Calculated properties

* rock-salt silver monochloride, initialized in the P21/m phase: GFN1-xTB (tight binding) V/N 21.7 A^3/atom; vs expt.: volume 21.33 Å³/atom (diffraction)
* Fe₄Ni₃ [No. 71]: MEAM (force field) V/N 11.6 A^3/atom
* HgZnS2 [Cm]: r2SCAN calculated minimum direct band gap 0.880 eV
* ZrS₂ (zirconium disulphide), two-dimensional crystal: PBE ionisation energy 6.45 eV
* Ti₇Cu₃Al₄ [No. 99], (001) biaxial strain, ε = -3%: PBE V/N 15.0 A^3/atom
* Ba₂FeTaO₆ (barium iron tantalate) [No. 123], [100] axis strained uniaxially by +1.2%: PBE (remark: not the ground state) net spin moment 0.43 μ_B/atom
* cubic barium zirconium oxide, [110] axis strained uniaxially by -2.4%: r2SCAN strain-induced change in total energy 7.118 meV per atom, stress along the uniaxial loading direction (positive for tension) -6.064 GPa
* La2Au4AgIn [R-3m]: LAK density of states N(E) averaged over approximately E_F ± 0.2 eV 0.487 states/eV per atom
* Ni3In [Pm-3m]: PET-OMat-S (machine-learned potential) min. optical phonon freq. at Γ (imag. as negative) 130.0 cm⁻¹
* FeCoB₂ [No. 74]: PET-OMat-S (machine-learned potential) bulk modulus 272 GPa
* YSc₂InN₄ [No. 160], (0001) biaxial strain, ε = -2.4%: LDA m_e* 0.37 m_e
* In2CS [P3m1], -1% biaxial strain in the (0001) plane: PBEsol lattice strain perpendicular to the (0001) planes 0.480 %
* pyrite-type PtP2 [Pa-3]: PBEsol calculated band gap 1.18 eV
* ZrF [R-3m]: optB88-vdW (remark: doubtful) density of states N(E) averaged over approximately E_F ± 0.2 eV 0.200 states/eV per atom
* SnSe₂ (stannic selenide), two-dimensional crystal: HSE06 E_vac − E_CBM 5.18 eV
* ordered Sn₀.₂₅Ge₀.₇₅ [No. 187]: r2SCAN+rVV10 V/N 25.6 A^3/atom